{"formula": "wurtzite magnesium telluride", "sg": "P63mc", "xc": "revPBE", "calculated Eg [eV]": 2.42, "expt.": "band gap = 3.49 eV (β, wurtzite, direct)"}
{"formula": "ordered Ge0.75Si0.25", "sg": "P-6m2", "xc": "PBEsol", "remark": "doubtful: the gap is so narrow that the bands may be crossed or inverted", "calculated Eg [eV]": 0.02}
{"formula": "ordered MoS1.5Se0.5", "sg": "Pmn21", "xc": "GFN1-xTB (tight binding)", "remark": "doubtful: it relaxed to a cell whose proportions differ from the given one's by over 8%", "calculated Eg [eV]": 0.74, "expt.": "MoS1.5Se0.5 (alloy, P63/mmc): optical gap = 1.79 eV (1 layer, photoluminescence)"}
{"formula": "Zr3Ta2Si3", "sg": "P63/mcm", "xc": "r2SCAN", "calculated Eg [eV]": 0.00}
{"formula": "La2ScAl3O9", "sg": "Cmmm", "case": "external pressure of 2 GPa", "xc": "PBE", "calculated Eg [eV]": 2.21}
{"formula": "rhombohedral double perovskite Ba2BiTaO6", "case": "biaxially strained by +2% in the (0001) plane", "xc": "PBE0@PBE", "calculated Eg [eV]": 4.37, "expt.": "Ba2BiTaO6 (R-3): band gap = 3.2 eV (film, 40 nm, optical absorption)"}
{"formula": "Pb2Ti2P3Cl3", "sg": "P-6m2", "case": "external pressure of 1.5 GPa", "xc": "PBE", "calculated Eg [eV]": 0.00}
{"formula": "NaSnN", "sg": "P63mc", "xc": "LDA", "calculated Eg [eV]": 1.14}
{"formula": "rock-salt indium nitride", "xc": "LDA", "calculated Eg [eV]": 0.25, "expt.": "InN (phase not stated): band gap = 0.7 eV (298 K, low doping, approximate)"}
{"formula": "ZrPtS4", "sg": "P2/m", "case": "strained +4.5% in shear between [010] and [001]", "xc": "GW (G0W0@LDA)", "calculated Eg [eV]": 1.12}
{"formula": "nickel dioxide", "case": "sheet, in-plane εxx = εyy = -1.5%", "xc": "HSE06", "remark": "doubtful: the step to a band edge, which was taken from another method's bands, may not hold here", "calculated Eg [eV]": 3.07}
{"formula": "ordered MoSeTe0.25S0.75", "sg": "Cm", "xc": "PBE+D3(BJ)", "calculated Eg [eV]": 0.58}
{"formula": "tin(IV) fluoride", "sg": "I4/mmm", "xc": "LDA", "calculated Eg [eV]": 3.47}
{"formula": "ordered In0.25Ga0.25Al0.5P", "sg": "Cm", "xc": "LDA", "calculated Eg [eV]": 1.35}
{"formula": "ordered Sc0.6Ga0.4N", "sg": "I4/mmm", "case": "in the unit cell of Sc3In2N5", "xc": "BLYP", "calculated Eg [eV]": 0.15}
{"formula": "Cu4SnSiO8", "sg": "P2/m", "case": "+3% biaxial strain in the (001) plane", "xc": "r2SCAN", "calculated Eg [eV]": 0.00}